Simulation summary

Task: estimate the PBEsol result for MgLa2Ni2 in P4/mbm (-1% biaxial strain in the (001) plane).
Answer: lattice parameter a 7.415 Å, lattice parameter c 3.906 Å, ρ 6.487 g cm⁻³, average distance from each atom to its closest neighbor 2.778 Å, shortest La–X distance (X in the first shell) 2.913 Å and longest La bond length in the first coordination shell 2.949 Å
Experiment gives unstrained MgLa2Ni2 (Mo2FeB2 type, P4/mbm) a = 7.645 Å.

Q: What does r2SCAN give for tetragonal BiO2 in P42/mnm?
A: The lattice parameter a is 5.111 Å, the lattice parameter c is 3.540 Å, the ρ is 8.657 g cm⁻³, the average distance from each atom to its closest neighbor is 2.223 Å, the shortest Bi–X distance (X in the first shell) is 2.223 Å and the longest Bi bond length in the first coordination shell is 2.251 Å.

Task: estimate the LDA result for La2GaAlO6 in C2/m (+1% biaxial strain in the (001) plane).
Answer: lattice parameter a 9.386 Å, unit-cell parameter b 5.413 Å, lattice parameter c 5.403 Å, ρ 7.032 g cm⁻³, average distance from each atom to its closest neighbor 2.000 Å and shortest Al–X distance (X in the first shell) 1.890 Å

Task: estimate the PBE+D3(BJ) result for monoclinic InPS2Te2 in C2 (under biaxial strain of -2% in the (001) plane).
Answer: lattice parameter a 8.404 Å, lattice parameter c 5.707 Å, ρ 4.495 g cm⁻³, average distance from each atom to its closest neighbor 2.308 Å, shortest Te–X distance (X in the first shell) 2.518 Å and longest Te bond length in the first coordination shell 2.776 Å

Task: estimate the PBE result for R8 Si in R-3.
Answer: lattice parameter a 9.454 Å, lattice parameter c 5.669 Å, ρ 2.551 g cm⁻³, average distance from each atom to its closest neighbor 2.370 Å and smallest separation between any silicon atom and another atom 2.366 Å
Experimentally, Si (diamond, Fd-3m) has a density of 2.329 g/cm³ (300 K).

Q: What does PBEsol give for orthorhombic AlNiZn in Imma (at a pressure of 3 GPa)?
A: The lattice parameter a is 4.704 Å, the unit-cell parameter b is 4.886 Å, the lattice parameter c is 6.601 Å, the ρ is 6.614 g cm⁻³, the average distance from each atom to its closest neighbor is 2.474 Å and the average distance from the Al site to its 16 nearest neighbors is 2.818 Å.

Q: What does PBE give for orthorhombic ordered Sn0.25Si0.75O2 in Pmm2?
A: The lattice parameter a is 6.216 Å, the unit-cell parameter b is 6.227 Å, the lattice parameter c is 5.683 Å, the ρ is 4.997 g cm⁻³ and the average distance from each atom to its closest neighbor is 1.811 Å.

Task: estimate the PBEsol result for Ge5Si7 in Cm (-0.5% biaxial strain in the (001) plane).
Answer: lattice parameter a 20.31 Å, unit-cell parameter b 3.903 Å, lattice parameter c 6.790 Å, ρ 3.672 g cm⁻³, average distance from each atom to its closest neighbor 2.372 Å and shortest Ge–X distance (X in the first shell) 2.392 Å

Q: What does PBE+D3(BJ) give for monoclinic AlAs2I2V in Cm?
A: The lattice parameter a is 15.08 Å, the unit-cell parameter b is 3.691 Å, the lattice parameter c is 6.028 Å, the ρ is 5.126 g cm⁻³, the average distance from each atom to its closest neighbor is 2.559 Å and the interaxial angle β in the conventional cell is 111.6 deg.

Task: estimate the r2SCAN result for Pt4Pd2GeSi2 in Immm (-1.5% uniaxial strain along [010]).
Answer: lattice parameter a 3.978 Å, unit-cell parameter b 3.902 Å, lattice parameter c 18.30 Å, ρ 13.12 g cm⁻³, average distance from each atom to its closest neighbor 2.464 Å and shortest Ge–X distance (X in the first shell) 2.545 Å

Q: What does PBE give for Mg2Zn3O5 in C2/m?
A: The lattice parameter a is 9.613 Å, the unit-cell parameter b is 4.296 Å, the lattice parameter c is 6.799 Å, the ρ is 5.413 g cm⁻³, the average distance from each atom to its closest neighbor is 2.127 Å and the interaxial angle β in the conventional cell is 134.8 deg.

Task: estimate the PBEsol result for monoclinic Al5Sn in C2/m (remark: doubtful: the k-mesh, or the interpolation on it, may be too coarse).
Answer: lattice parameter a 12.39 Å

Task: estimate the PBEsol result for LiScAs2O7 in C2 (+1.2% uniaxial strain along [100]).
Answer: lattice parameter a 6.847 Å, unit-cell parameter b 8.568 Å, lattice parameter c 4.863 Å, ρ 3.763 g cm⁻³, average distance from each atom to its closest neighbor 1.764 Å and shortest Li–X distance (X in the first shell) 2.096 Å
Measurements on LiScAs2O7 (C2) find a = 6.79, b = 8.532, c = 4.845 Å (single crystal, 293 K, single-crystal X-ray diffraction, on the paper's own axes).

Task: estimate the PBEsol result for trigonal AlMo2N6Zr3 in P3m1 (-3% uniaxial strain parallel to [0001]).
Answer: lattice parameter a 2.992 Å, lattice parameter c 16.37 Å, ρ 7.547 g cm⁻³, average distance from each atom to its closest neighbor 2.171 Å, shortest N–X distance (X in the first shell) 2.038 Å and longest N bond length in the first coordination shell 2.273 Å

Q: What does PBE give for hexagonal Cl3La (under biaxial strain of +2.4% in the (0001) plane)?
A: The lattice parameter a is 7.775 Å, the lattice parameter c is 4.285 Å, the ρ is 3.631 g cm⁻³, the average distance from each atom to its closest neighbor is 2.937 Å, the shortest Cl–X distance (X in the first shell) is 2.937 Å and the longest Cl bond length in the first coordination shell is 3.523 Å.
In experiments on unstrained Cl3La (P63/m), the density is 3.86 g/cm³ (single crystal). In experiments on unstrained Cl3La (Y(OH)3 type, P63/m), a = 7.48, c = 4.38 Å.

Task: estimate the PBE result for Co in Fm-3m.
Answer: lattice parameter a 3.518 Å, ρ 8.990 g cm⁻³ and average distance from each atom to its closest neighbor 2.488 Å
When it is measured, a = 3.554 Å (fcc, powder, in Co-W compact annealed at 800 C, X-ray diffraction) and the density is 8.7 g/cm³ (β, 293 K).

Task: estimate the PBE result for Li2TaNbO6 in C2.
Answer: lattice parameter a 5.099 Å, unit-cell parameter b 9.723 Å, lattice parameter c 5.146 Å, ρ 5.081 g cm⁻³ and average distance from each atom to its closest neighbor 1.984 Å

Q: What does PBE+U give for Sr3MnVO7 in Amm2?
A: The lattice parameter a is 5.564 Å, the unit-cell parameter b is 5.563 Å and the lattice parameter c is 20.14 Å.

Q: What does r²SCAN+rVV10 give for monoclinic MnSb2S4 in C2/m (+1.5% biaxial strain in the (001) plane)?
A: The lattice parameter a is 12.76 Å, the unit-cell parameter b is 3.859 Å, the lattice parameter c is 14.85 Å, the ρ is 4.266 g cm⁻³, the average distance from each atom to its closest neighbor is 2.502 Å and the shortest Mn–X distance (X in the first shell) is 2.485 Å.
Measurements on MnSb2S4 (C2/m) find a = 12.747, b = 3.799, c = 15.106 Å (single crystal, single-crystal X-ray diffraction, on the paper's own axes). Measurements on unstrained MnSb2S4 (Pnma) find a density of 4.512 g/cm³ (single crystal, 295 K, X-ray density, single-crystal X-ray diffraction).

Q: What does PBEsol give for monoclinic CoCuZr2 in Pm?
A: The lattice parameter a is 3.280 Å, the unit-cell parameter b is 4.054 Å, the lattice parameter c is 5.190 Å, the ρ is 7.719 g cm⁻³, the average distance from each atom to its closest neighbor is 2.627 Å and the interaxial angle β in the conventional cell is 108.1 deg.

Task: estimate the LDA result for tetragonal Cu2O4Si in I-42m.
Answer: lattice parameter a 5.083 Å, lattice parameter c 5.776 Å, ρ 4.877 g cm⁻³ and average distance from each atom to its closest neighbor 1.721 Å

Task: estimate the PBEsol result for hexagonal MoN2Zr in P-6m2.
Answer: lattice parameter a 2.937 Å, lattice parameter c 5.821 Å, ρ 8.217 g cm⁻³, average distance from each atom to its closest neighbor 2.190 Å, shortest Zr–X distance (X in the first shell) 2.332 Å and longest Zr bond length in the first coordination shell 2.332 Å

Task: estimate the PBE result for cubic AgAl5S8 in F-43m (at a pressure of 9 GPa).
Answer: lattice parameter a 9.893 Å, ρ 3.425 g cm⁻³, average distance from each atom to its closest neighbor 2.302 Å, shortest Al–X distance (X in the first shell) 2.284 Å, longest Al bond length in the first coordination shell 2.456 Å and volume strain εV -8.458 %
In the lab, Ag0.5Al2.5S4 (alloy, spinel, Fd-3m) at ambient pressure shows a density of 3.26 g/cm³ (X-ray density).

Task: estimate the PBEsol result for 2H-Ge.
Answer: lattice parameter a 3.997 Å, lattice parameter c 6.587 Å, ρ 5.293 g cm⁻³ and average distance from each atom to its closest neighbor 2.452 Å
Measurements on Ge (P63/mmc) find a = 3.986, c = 6.577 Å (nanostructure, synchrotron X-ray diffraction). Measurements on Ge (fcc, Fd-3m) find a density of 5.32 g/cm³ (293 K).

Task: estimate the PBE result for hexagonal Co3FeScTi in P63/mmc.
Answer: lattice parameter a 4.860 Å and lattice parameter c 15.39 Å

Task: estimate the PBEsol result for Chevrel-phase BaMo6S8 (under biaxial strain of -1.6% in the (0001) plane).
Answer: lattice parameter a 9.009 Å, lattice parameter c 11.80 Å, ρ 5.820 g cm⁻³, average distance from each atom to its closest neighbor 2.430 Å, shortest S–X distance (X in the first shell) 2.365 Å and longest S bond length in the first coordination shell 2.533 Å
Measurements on unstrained BaMo6S8 (Chevrel phase, rhombohedral, R-3) find a = 9.297, c = 11.773 Å (295 K, neutron powder diffraction).

Task: estimate the r2SCAN result for Pb2ZrNbO6 in P4mm (+2.4% biaxial strain in the (001) plane).
Answer: lattice parameter a 5.941 Å, lattice parameter c 4.134 Å, ρ 7.905 g cm⁻³, average distance from each atom to its closest neighbor 2.104 Å, shortest Pb–X distance (X in the first shell) 2.554 Å and longest Pb bond length in the first coordination shell 2.554 Å

Q: What does PBE give for PbCdS2 in P4/mmm?
A: The lattice parameter a is 4.077 Å, the lattice parameter c is 5.759 Å, the ρ is 6.658 g cm⁻³, the average distance from each atom to its closest neighbor is 2.879 Å, the shortest Cd–X distance (X in the first shell) is 2.879 Å and the longest Cd bond length in the first coordination shell is 2.883 Å.

Q: What does PBEsol give for orthorhombic ordered Si3.5Ge1.5C2 in Imm2?
A: The lattice parameter a is 3.289 Å, the unit-cell parameter b is 23.97 Å, the lattice parameter c is 4.992 Å, the ρ is 3.904 g cm⁻³, the average distance from each atom to its closest neighbor is 2.019 Å and the shortest Ge–X distance (X in the first shell) is 2.298 Å.

Q: What does r2SCAN give for Ca3SiSe in Imma?
A: The lattice parameter a is 7.418 Å, the unit-cell parameter b is 11.40 Å, the lattice parameter c is 7.312 Å, the ρ is 2.441 g cm⁻³, the average distance from each atom to its closest neighbor is 2.849 Å and the shortest Si–X distance (X in the first shell) is 2.914 Å.

Task: estimate the PBEsol result for MgZnO2 in P3m1.
Answer: lattice parameter a 3.268 Å, lattice parameter c 5.127 Å, ρ 4.260 g cm⁻³ and average distance from each atom to its closest neighbor 1.973 Å

Q: What does rev-vdW-DF2 give for monoclinic GeO2Pb in Cm?
A: The lattice parameter a is 4.975 Å, the unit-cell parameter b is 4.860 Å, the lattice parameter c is 11.63 Å, the ρ is 7.368 g cm⁻³, the average distance from each atom to its closest neighbor is 1.999 Å and the interaxial angle β in the conventional cell is 91.27 deg.